| Formula | Space group | System | Functional | Result | lab value |
|---|---|---|---|---|---|
| Co₅Ni₂ | C2/m, no. 12 | - | DFT-PBEsol | formation energy per atom 0.00 eV per atom | - |
| MoRu3Ni2 | Amm2 | +1% uniaxial strain along [100] | r2SCAN+rVV10 | near-Fermi-level density of states (DOS, window half-width ≈ 0.2 eV) 1.000 states/eV per atom; strain energy 1.675 meV per atom; longitudinal stress in uniaxial tension (+) or compression (−) 4.281 GPa | - |
| Sc₂Cu₆Ge | C2/m, no. 12 | 3 GPa | DFT (r2SCAN) | near-Fermi-level density of states (DOS, window half-width ≈ 0.2 eV) 0.480 states/eV per atom | - |
| HfPo | P6₃/mmc, no. 194 | - | DFT-PBEsol | average volume per atom 24.5 Å^3/atom | volume 23.95 Å³/atom (diffraction) |